Na3Sr3P2Sb (P31m, trigonal), C at the P position (CP), 1 in 6 / PBEsol / net spin magnetic moment per cell: 1.001 μ_B / largest atomic spin magnetic moment: 0.360 μ_B
β-tellurium(I) iodide, Sb at the Te position (SbTe) (5-fold site), 1 in 12 / HSE06+D3(BJ) (remark: doubtful: it includes the strain energy of another functional's geometry) / substitution energy: 0.33 eV
Ni2Co3RuSi4 (P2/m, monoclinic) / PBEsol / volume per atom: 11.8 Å3/atom
Sn3Te (P4/mmm, tetragonal), (110) surface plane, 12.3 Å film / PBEsol (remark: doubtful) / density of states within about 0.2 eV of the Fermi energy: 0.441 states/eV per atom
Au3Cu (R-3m, rhombohedral), (11-20) surface plane, 4.3 Å film / r2SCAN / density of states within about 0.2 eV of the Fermi energy: 0.298 states/eV per atom
awaruite (Ni3Fe), (311) surface plane, 5.3 Å film / optPBE-vdW (remark: doubtful: it includes the strain energy of another functional's geometry) / surface energy σ: 2.48 J/m2
cubic perovskite BaMoO3 (Pm-3m, cubic), Te at the Mo position (TeMo), 1 in 8 / PET-MAD-S 1.6 (machine-learned potential) (remark: doubtful: the cell's symmetry or starting geometry may have kept it from a lower structure) / substitution energy: 5.44 eV
LuVO4 (C2/c), Na substituting for V, 1 in 4 / HSE06 / calculated widest band gap in the vicinity of the Fermi level: 2.955 eV / calculated ε(lowest unoccupied) − ε(highest occupied): 2.955 eV / net spin magnetic moment per cell: 4 μ_B / largest atomic spin magnetic moment: 0.815 μ_B [measured: undoped LuVO4 (I41/amd): band gap 3.76 eV (optical absorption)]
MnPtSe4 (C2/m, monoclinic), 2D slab, 2 layers / r2SCAN+rVV10 (remark: not the ground state) / average nearest-neighbor distance: 2.492 Å / thickness excluding van der Waals radii: 8.465 Å / average interlayer distance d: 5.705 Å
NbNiSi (P4/nmm, tetragonal), Ge at the Si position (GeSi), 1 in 8 / HSE06 (remark: doubtful: it includes the strain energy of another functional's geometry) / substitution energy: 0.70 eV
VO (P4/nmm), (001) surface, 4.5 Å film / HSE06 (remark: doubtful: it includes the strain energy of another functional's geometry) / surface energy σ: -0.74 J/m2
Ti3PtC2 (P63/mmc), neutral C interstitial, 48-atom cell, from the pure elements / r2SCAN / energy of formation: 0.61 eV
Sc2Rh5B2Ge (P4/mbm, tetragonal), Ta at the Sc position (TaSc), 1 in 8 / LDA / density of states within about 0.4 eV of the Fermi energy: 0.324 states/eV per atom
BiSBr (bismuth thiobromide) (P21/m, monoclinic), 2D slab, 5 layers / r2SCAN+D3(BJ) / conduction band minimum below the vacuum level: 4.88 eV
Al5NP3As (Imm2), (010) surface, 5.7 Å film / r2SCAN / E_vac − E_VBM: 5.13 eV
AgAlTe2 (I-42d), Pb substituting for Ag, 1 in 8 / TM (remark: doubtful: it includes the strain energy of another functional's geometry) / substitution energy: 1.67 eV
Si2Se (P21/m, monoclinic) / r2SCAN+rVV10 / G_Hill: 27.00 GPa / Hill-averaged Young's modulus: 66.10 GPa / isotropic Poisson ratio (VRH): 0.224
Y2Ga2Se (R-3m, rhombohedral), (11-20) surface plane, 4.1 Å film / HSE06 (remark: doubtful: it includes the strain energy of another functional's geometry) / surface energy σ: 1.14 J/m2
Ti3Fe (C2/m, monoclinic) / r2SCAN / calculated bandgap energy: 0.00 eV
MnPtPd2 (P4/mmm) / PBEsol / lattice constant a: 3.843 Å / lattice constant c: 3.873 Å
B2 CoAl (Pm-3m), As substituting for Al, 25% As / PBEsol+DMFT / largest lasting magnetic moment of any d shell in the paramagnetic regime: 0.320 μ_B / max. instantaneous d moment: 1.336 μ_B
InGa2Al3P6 (C2, monoclinic) / HSE06 / ΔHf: -0.59 eV per atom
Pt4In, (100) slab, about 9 Å thick ({310} on the underlying cubic axes), with Pd for the outermost Pt / optB86b-vdW / calculated bandgap energy: 0.00 eV
Zn3S2Se (P3m1), (11-20) surface, 7.7 Å film / PET-MAD-S 1.6 (machine-learned potential) / surface energy σ: 0.48 J/m2
Ba6S5Te (C2/m, monoclinic), P at the Te position (PTe), 1 in 4 / HSE06 (remark: doubtful) / largest atomic spin magnetic moment: 0.717 μ_B
NbIr (Pmma, orthorhombic) / HSE06 (remark: doubtful: it includes the strain energy of another functional's geometry) / ΔHf: -0.64 eV per atom
cristobalite-type germanium(IV) oxide (P41212, tetragonal) / PBEsol / volume per atom: 14.9 Å3/atom [measured: GeO2 (P42/mnm): volume 9.21 Å³/atom (diffraction)]
CaNiO3 (I4/mcm), (100) surface, 5.0 Å film / PBEsol / surface energy σ: 0.84 J/m2
ZrRh3Zn2 (P-3m1, trigonal), Nb at the Zr position (NbZr), 1 in 6 / r2SCAN / density of states within about 0.4 eV of the Fermi energy: 0.344 states/eV per atom
Nb3In (P4/mmm, tetragonal), (110) surface plane, 4.8 Å film / r2SCAN+SOC / density of states within about 0.2 eV of the Fermi energy: 1.232 states/eV per atom
Ti2Pd5 (C2/c, monoclinic) / r2SCAN / volume per atom: 15.1 Å3/atom
Cs2YbCl4 (I4/mmm, tetragonal) / PBEsol / bulk modulus: 22 GPa